| Compound | Symmetry | Theory | Result | experiment |
|---|---|---|---|---|
| tetragonal Hf1 O4 Sn1 | P-42_1m | HSE06@PBE | calculated lowest direct band-gap energy E_dir 4.425 eV | - |
| orthorhombic As3 Li4 Mn4 P1 | Amm2 | DFT-PBEsol | total magnetic moment per atom 0.50 Bohr magnetons per atom | - |
| orthorhombic ordered GeS0.5Se0.5 | Amm2 | rVV10 | calculated bandgap 0.70 eV | GeS0.5Se0.5 (alloy, Pnma): band gap = 1.38 eV (polarised absorption and photoreflectance) |
| GeSi11 | R3 | DFT (LDA) | incompressibility 95 GPa | - |